Calculated properties

r²SCAN+rVV10 predicts that HfTa2H4 (I41/a) has a cell volume per atom of 9.5 A^3/atom. DFT (PBEsol) gives O3-NaScO2 an enthalpy of formation of -2.92 eV/atom. r2SCAN meta-GGA gives GdNi4B4 (P42/n) (remark: the magnetic order is undecided) a net magnetic moment μ of 0.80 μ_B/atom. rev-vdW-DF2 predicts that Cu2SnTe3 (Pm, monoclinic) has a net magnetic moment μ of 0.00 μ_B/atom. r2SCAN meta-GGA gives Ba2NCl (R-3m, rhombohedral) a density ρ of 4.84 g cm⁻³, an energy relative to the most stable decomposition products of -50 meV/atom and a cohesive energy E_c of 4.12 eV/atom. r2SCAN meta-GGA predicts that NaAlVO4F (C2/c) has a net magnetic moment μ of 0.00 μ_B/atom. r²SCAN+rVV10 predicts that Ra3Ba3Sb2N2 (P-6m2) has an inverse effective dielectric constant (1/ε_∞ − 1/ε_0) for carrier cooling of 0.0786. r2SCAN meta-GGA gives Mg2VN3 (Cc) a largest longitudinal piezoelectric stress constant of 3.11 C/m², a maximum longitudinal piezoelectric strain coefficient of 34.9 pC/N, a highest longitudinal piezoelectric g coefficient of 122.0 mV m/N, a highest shear piezoelectric constant d of any crystal cut of 35.6 pC/N, a hydrostatic charge constant (d_h) of 18.7 pC/N and a maximum longitudinal thickness-mode coupling k_t² of 29.1 %. PBEsol with the coupling to phonons gives TlAs (R-3m, rhombohedral) a Sommerfeld coefficient of 3.95 mJ/(mol K²). a learned potential, Reuss's bound at 300 K, on a structure that the potential relaxed and DFT didn't gives Ce3Te4 (I-43d, cubic) a K_R (300 K, MLIP) of 56.1 GPa. r²SCAN, of the electrons alone, at long wavelengths gives Zn(HCO2)(OH) (Cc, monoclinic) an index of refraction (n) of 1.632 and an optical birefringence of 0.167. isotropic Eliashberg theory in PBEsol predicts that WOsBe (Ima2) has an isotropic Eliashberg T_c of 2.0 K. r²SCAN+rVV10 with independent particles and HSE06's gap predicts that CuGaGeTe4 (I-4) has an ion-clamped dielectric constant within the independent-particle approximation (IPA) of 11.49, a spread in the absorption edge across light polarizations of 0.04 eV and an abs. coeff. (589 nm) of 26.64 per μm. PBEsol, at 300 K with vibrations gives MnP-type nickel monosilicide (Pnma, orthorhombic) a vibrationally corrected PBEsol equilibrium volume at 300 K of 11.93 A^3/atom. Experiment gives it a volume of 12.09 Å³/atom (diffraction). r²SCAN+D4 gives LiWSbO6 (Pbcn, orthorhombic) a net magnetic moment μ of 0.00 μ_B/atom. a calculation of effective masses (r²SCAN on HSE06+D3's structure, without spin-orbit coupling) gives TlAlSe2 (I4/mcm, tetragonal) a ⟨m_h*⟩ of 0.51 mₑ, a m*_DOS,e of 0.30 mₑ, a m*_e along the lightest axis of 0.18 mₑ, a heaviest principal electron mass of 0.40 mₑ, an interband spacing to the next-higher band at the electron band edge of 3.14 eV and a valence-band DOS effective mass of 1.26 mₑ.